| Crystal | Space group | Case | experimental value | Method | Remark | Result |
|---|---|---|---|---|---|---|
| Y3MnO7 | Amm2 | - | - | r²SCAN | - | net magnetization 0.18 Bohr magnetons per atom |
| MnLiH₃ | Pmmn, #59 | - | - | r²SCAN | - | cell volume per atom 7.1 Å³/atom |
| Fe₅Ni₂Li₅O₁₂ | P2/m, #10 | - | - | r²SCAN+U | - | largest local moment 3.99 μ_B; magnetization 1.33 T; lowest energy among non-FM spin configurations, referenced to FM -35 meV per magnetic atom |
| AlZnSbTe | R3m, #160 | - | - | r²SCAN+rVV10 | - | modulus of rigidity 29 GPa; Young's modulus E 73 GPa |
| Sc2V2C3 | C2/m | - | - | r²SCAN | - | modulus of rigidity 128 GPa; Young's modulus E 308 GPa |
| C15 Fe₂Y | Fd3̄m, #227 | - | - | r²SCAN | - | cell volume per atom 16.6 Å³/atom |
| AlSm₄Se₂(011) | Cmcm, #63 | - | - | r²SCAN+rVV10 | - | specific surface energy 0.98 J/m² |
| MoTiN₂ | P6₃/mmc, #194 | - | - | r²SCAN | - | cell volume per atom 9.7 Å³/atom |
| zircon (ZrSiO₄) | - | substrate: sapphire(0001) | - | r²SCAN | - | in-plane strain ε at the optimal simple epitaxial match with sapphire(0001) 14.4 %; MCIA on α-Al₂O₃(0001) (mismatch ≤ 2%) 157 Å² |
| NiFe₂ | P3̄m1, #164 | - | - | r²SCAN | - | net magnetization 2.12 Bohr magnetons per atom |
| CdAu₄Pd₄(110) | I4/mmm, #139 | - | - | r²SCAN | - | specific surface energy 1.26 J/m² |
| Ti2C | Fd-3m | - | - | r²SCAN+DMFT at 600 K with a fixed double counting, paramagnetic | - | paramagnetic DMFT band gap 0.0 eV; m*/m_DFT from DMFT 1.11; electronic specific heat coefficient γ per formula unit from dynamical mean-field theory 3.0 mJ/(mol K²); largest single-axis instantaneous local moment from dynamical mean-field theory 1.55 μ_B; DMFT long-time local moment along one axis in the paramagnetic state, maximum over sites 0.06 μ_B |
| RbTmW2O8 | P-3m1 | - | - | HSE | 4f moments left out | net magnetization 0.00 Bohr magnetons per atom |
| Sc2TiO5 | Cmcm | (100) surface | - | r²SCAN | - | specific surface energy 0.96 J/m² |
| P₂Te₃ | C2/m, #12 | - | - | r²SCAN+rVV10 | - | net magnetization 0.00 Bohr magnetons per atom |
| LiNO₃ | R3̄c, #167 | - | - | r²SCAN+rVV10 | - | modulus of rigidity 35 GPa; Young's modulus E 85 GPa |
| Ni₂BaSi₂ | Cmcm, #63 | - | - | r²SCAN | - | K0 70 GPa |
| InKTe₂ | I4/mcm, #140 | - | - | AFQMC on cohesion (with the RPA's size correction) | - | E_coh (AFQMC) 2.914 eV/atom; relative correlation contribution to the cohesive energy 43 % |
| MgAgSb | F-43m | - | MgAgSb (I-4c2): band gap 0.16 eV (estimate from experiment) | HSE | - | calculated E_gap 0.00 eV |
| Cd₂CaP₂ | P3̄m1, #164 | - | - | AFQMC on cohesion (against r²SCAN+rVV10) | - | change in cohesive energy on going from DFT to auxiliary-field QMC -0.29 eV/atom |
| Fe8O9 | P1 | - | - | r²SCAN+U | - | cell volume per atom 10.6 Å³/atom |
| In₂Ni₃Se₂ shandite | - | - | - | r²SCAN | the magnetic order is undecided | largest local moment 0.08 μ_B; magnetization 0.02 T; absolute spin polarisation at the Fermi level 20 %; lowest energy among non-FM spin configurations, referenced to FM 0.0 meV per magnetic atom |
| orthorhombic CdP₂ | - | - | CdP2 (P43212): band gap 2.06 eV (single crystal, 300 K) | HSE | - | calculated Eg^dir 2.46 eV |
| BiCaLi(331) | F4̄3m, #216 | - | - | r²SCAN | - | specific surface energy 0.51 J/m² |
| V₉NiO₁₅ | P1̄, #2 | - | - | r²SCAN | - | density ρ 5.08 g/cc; energy above the convex hull of competing phases 28 meV atom⁻¹; atomization energy per atom 6.11 eV/atom; total DOS at the Fermi energy 0.37 per eV per atom |
| C7H7N2SBr | C2/c | - | - | r²SCAN+D4 | - | net magnetization 0.00 Bohr magnetons per atom |
| SnPd₂Pa | Fm3̄m, #225 | - | - | r²SCAN | - | calculated E_gap 0.00 eV |
| CoLuGe | Pnma, #62 | - | - | r²SCAN | - | density ρ 10.18 g/cc; energy above the convex hull of competing phases -9 meV atom⁻¹; atomization energy per atom 4.95 eV/atom; total DOS at the Fermi energy 0.36 per eV per atom |
| Sr2O(CN2) | Ibam | - | - | HSE | - | calculated Eg^dir 4.57 eV |
| cubic BaSnO3 | Pm-3m | - | band gap 2.99 eV (cubic perovskite, single crystal, 298 K, indirect, melt-grown, undoped, optical absorption) | TASK | - | calculated E_gap 2.32 eV |
| TaFeB | P-62m | - | - | r²SCAN | - | cell volume per atom 11.0 Å³/atom |
| Ni2Ta8O15 | C2/c | - | - | r²SCAN | - | net magnetization 0.00 Bohr magnetons per atom |